When VRh2Ni in P4/mmm (same cell size and shape as TiRh2Ni) is calculated with AM05, the magnetic moment per atom is 0.0 Bohr magnetons per atom. We ran PBEsol on CoBi2O6 in P-31m (ε_[0001] = +0.8%, uniaxial) and found that its magnetic moment per atom is 0.3 Bohr magnetons per atom. When CoWMo6 in C2/m is calculated with HSE06 (remark: not the ground state), the magnetic moment per atom is 0.3 Bohr magnetons per atom. We ran HSE06+D3(BJ) on CuSiO3 in Pmma (-1.5% uniaxial strain along [010]) (remark: not the ground state) and found that its magnetic moment per atom is 0.2 Bohr magnetons per atom. We ran r²SCAN+rVV10 on Ni2Ge3O8 in C2/m and found that its magnetic moment per atom is 0.3 Bohr magnetons per atom. When ZrV3Ru4 in P4/mmm is calculated with HSE06, the magnetic moment per atom is 0.4 Bohr magnetons per atom. We ran HSE06 on Na2Fe2OTe2 in I4/mmm and found that its magnetic moment per atom is 1.1 Bohr magnetons per atom. We ran HISS on Sr2MnI6 in P-31m and found that its magnetic moment per atom is 0.6 Bohr magnetons per atom. We ran HSE06 on Li2RuBr6 in R-3 and found that its magnetic moment per atom is 0.2 Bohr magnetons per atom. We ran r²SCAN+rVV10 on NbNi2Ga in Fm-3m (on the lattice of VNi2Ga) and found that its magnetic moment per atom is 0.0 Bohr magnetons per atom. When MnIn in P6/mmm (ε_[11-20] = +1%, uniaxial) is calculated with HSE06, the magnetic moment per atom is 2.0 Bohr magnetons per atom. We ran HSE12s on CoIn2Cu in P4/mmm (remark: not the ground state; doubtful: it relaxed to a cell whose proportions differ from the given one's by over 8%) and found that its magnetic moment per atom is 0.5 Bohr magnetons per atom. When D019 Mn3Ge (uniaxial [0001] strain of -2.25%, laterally clamped) is calculated with BLYP, the magnetic moment per atom is 1.5 Bohr magnetons per atom. Experimentally, unstrained Mn3Ge (D0_22, I4/mmm) has a saturation moment per atom of 0.23 μB (298 K, composition Mn3.4Ge). When Heusler MnPd2In ((001)-plane biaxial strain: +1.5%, cell clamped out of plane) is calculated with LDA, the magnetic moment per atom is 1.0 Bohr magnetons per atom. When MnIn4 in Im-3m is calculated with MVS, the magnetic moment per atom is 0.0 Bohr magnetons per atom. We ran LDA on MgRuGe2O6 in C2/m (same cell size and shape as MgRuPb2O6) and found that its magnetic moment per atom is 0.0 Bohr magnetons per atom. When Fe2InPb in Imm2 is calculated with HSE06, the magnetic moment per atom is 1.4 Bohr magnetons per atom. We ran PBEsol on FeAl in Pm-3m and found that its magnetic moment per atom is 0.3 Bohr magnetons per atom. We ran PBEsol+SOC on EuSn2 in P-3m1 and found that its magnetic moment per atom is 2.3 Bohr magnetons per atom. When VPd2Zn in Fmmm is calculated with optB86b-vdW, the magnetic moment per atom is 0.0 Bohr magnetons per atom. We ran rVV10 on HfV2S3Se3 in P3m1 (on the lattice of HfSn2S3Se3) and found that its magnetic moment per atom is 0.3 Bohr magnetons per atom. We ran r2SCAN on Sr2MnO2Cl2 in I4/mmm (ε_[001] = -1.6%, uniaxial) and found that its magnetic moment per atom is 0.7 Bohr magnetons per atom. When Fe3Ge in Fm-3m is calculated with WC, the magnetic moment per atom is 1.5 Bohr magnetons per atom. Experiment gives it a saturation moment per atom of 1.323 μB (saturation magnetisation). When PtMn in Pm-3m is calculated with LDA (VWN) (remark: not the ground state), the magnetic moment per atom is 2.2 Bohr magnetons per atom. When BaFe2O6 in P-31m is calculated with HSE06 (remark: not the ground state), the magnetic moment per atom is 0.7 Bohr magnetons per atom. We ran AM05+SOC on Fe2BC in Amm2 and found that its magnetic moment per atom is 1.0 Bohr magnetons per atom. When MgLu2IrO6 in R-3 (same cell size and shape as MgLu2CoO6) is calculated with r²SCAN+rVV10, the magnetic moment per atom is 0.1 Bohr magnetons per atom. When Ti3Ag4 in I4/mmm is calculated with PBEsol, the magnetic moment per atom is 0.1 Bohr magnetons per atom. We ran optB86b-vdW on Y3Co2Ni in P4/mmm and found that its magnetic moment per atom is 0.2 Bohr magnetons per atom. When BaIrF6 in R-3m (-0.75% biaxial strain in the (11-20) plane) is calculated with AM05+SOC, the magnetic moment per atom is 0.0 Bohr magnetons per atom. We ran r2SCAN on MnGa in P213 (at 5 GPa) and found that its magnetic moment per atom is 1.6 Bohr magnetons per atom. When MnFeAl in P4/nmm is calculated with vdW-DF, the magnetic moment per atom is 0.6 Bohr magnetons per atom.